Calculations on Ga$_4$NP$_2$Sb (space group Pm, no. 6) with GGA-PBEsol yield an E$_{form}$ of -0.12 eV per atom.
With PET-OMat-S (machine-learned potential), we obtain for MnPt$_2$Sb (space group Fm$\bar{3}$m, no. 225) an E$_{form}$ of -0.23 eV per atom.
With r²SCAN, we obtain for ordered Ga$_{1.5}$Al$_{1.5}$N$_2$As (space group P3m1, no. 156) an E$_{form}$ of -0.63 eV per atom.
Calculations on Pb5Si8C (space group R3m) with DFT-LDA yield an E$_{form}$ of 0.47 eV per atom.
Calculations on C$_{10}$H$_{12}$As$_2$O$_8$S$_2$ (space group P$\bar{1}$, no. 2) with rVV10 yield an E$_{form}$ of -0.41 eV per atom.
Calculations on FePd3Au (space group Cmcm) with HSE yield an E$_{form}$ of -0.28 eV per atom.
Calculations on SnPAs$_2$ (space group R3m, no. 160) with BEEF-vdW yield an E$_{form}$ of 0.17 eV per atom.
With r²SCAN, we obtain for Zr$_3$Pd$_4$Si$_4$ (space group Immm, no. 71) an E$_{form}$ of -0.94 eV per atom.
Calculations on WRu$_4$NiAl$_2$ (space group R$\bar{3}$m, no. 166) with optB88-vdW (remark: doubtful: it includes the strain energy of another functional's geometry) yield an E$_{form}$ of -0.32 eV per atom.
Calculations on ordered ZnTe$_{0.4}$S$_{0.2}$Se$_{0.4}$ (space group P1, no. 1) (ordering with P1 symmetry, 61% of pairs unlike) with r²SCAN yield an E$_{form}$ of -0.74 eV per atom.
Calculations on Zr$_5$Si$_2$C$_3$ (space group R$\bar{3}$m, no. 166) with HSE yield an E$_{form}$ of -0.93 eV per atom.
With DFT-LDA, we obtain for PtNiF$_2$ (space group R$\bar{3}$m, no. 166) (remark: doubtful: it includes the strain energy of another functional's geometry) an E$_{form}$ of -0.82 eV per atom.
Calculations on Hf$_2$TaPtS$_8$ (space group P3m1, no. 156) with r²SCAN (remark: doubtful: it includes the strain energy of another functional's geometry) yield an E$_{form}$ of -1.31 eV per atom.
With HSE, we obtain for PtHfMoS$_6$ (space group P3m1, no. 156) (remark: doubtful: it includes the strain energy of another functional's geometry) an E$_{form}$ of -0.84 eV per atom.
Calculations on Re$_3$Co (space group P6$_3$/mmc, no. 194) with RPA@r2SCAN yield an E$_{form}$ of -0.03 eV per atom.
With MACE-MPA-0 (machine-learned potential), we obtain for YHfCoGe2 (space group I-4m2) an E$_{form}$ of -0.60 eV per atom.
Calculations on Zr$_2$Ta$_2$Ge$_3$ (space group C2/m, no. 12) with DFT-LDA (remark: doubtful: it includes the strain energy of another functional's geometry) yield an E$_{form}$ of -0.44 eV per atom.
Calculations on MoCr2AlC2 (space group P63/mmc) with PET-OMat-S (machine-learned potential) yield an E$_{form}$ of -0.11 eV per atom.
Calculations on Ti$_5$In (space group Cmmm, no. 65) with MS-PBEl yield an E$_{form}$ of -0.12 eV per atom.
With GGA-PBEsol, we obtain for FeNiAl$_2$ (space group P4/mmm, no. 123) an E$_{form}$ of -0.55 eV per atom. As measured, AlFe0.5Ni0.5 (alloy, Pm-3m) has a formation enthalpy of -89 kJ/mol (high-temperature direct synthesis calorimetry).
Calculations on Ag$_7$Ga (space group Pmmm, no. 47) with GGA-PBEsol yield an E$_{form}$ of -0.02 eV per atom.
Calculations on FeV$_2$TeS$_5$ (space group Cm, no. 8) with vdW-DF yield an E$_{form}$ of -0.69 eV per atom.
Calculations on MgCuCl3 (space group R-3) with PET-OMAD-S (machine-learned potential) yield an E$_{form}$ of -1.31 eV per atom.
With rev-vdW-DF2, we obtain for V$_2$Te$_9$ (space group C2/c, no. 15) an E$_{form}$ of -0.14 eV per atom.